First-principles data

| crystal | symmetry | measured | method | remark | result |
|---|---|---|---|---|---|
| ThCr2Si2-type BaPd2As2 | I4/mmm | a = 4.489, c = 10.322 Å (ThCr2Si2-type tetragonal, single crystal, 300 K, powder X-ray diffraction) | revPBE | - | unit cell dimension a 4.564 Å; cell length c 10.666 Å |
| rhombohedral K3B6O10Br | R3m | a = 10.125, c = 8.869 Å (296 K, diffraction) | r2SCANh | - | unit cell dimension a 10.094 Å; cell length c 8.847 Å |
| Magnéli phase V4O7 | - | formation enthalpy = -635 kcal/mol (298 K) | LAK | - | formation energy per atom -2.73 eV atom⁻¹ |
| calcite-type FeBO3 | - | - | vdW-DF2 | without LO-TO splitting | ω_max(Γ) 1096 1/cm |
| LBO (LiB3O5) | - | band gap = 7.75 eV (298 K, direct) | r2SCAN+rVV10 | - | theoretical smallest direct band-gap energy Eg,dir 7.14 eV |
| hcp Re | - | volume = 14.71 Å³/atom (diffraction) | PBEsol, at 300 K with vibrations, on the crystal relaxed again in that | - | cell volume per atom 14.6 Å^3/atom |
| monoclinic K3Nb2AsSe11 | Cc | - | LDA | - | formation energy per atom -0.72 eV atom⁻¹ |
| CsCl-type ZrIr | - | - | PBE+D3 | - | formation energy per atom -0.79 eV atom⁻¹ |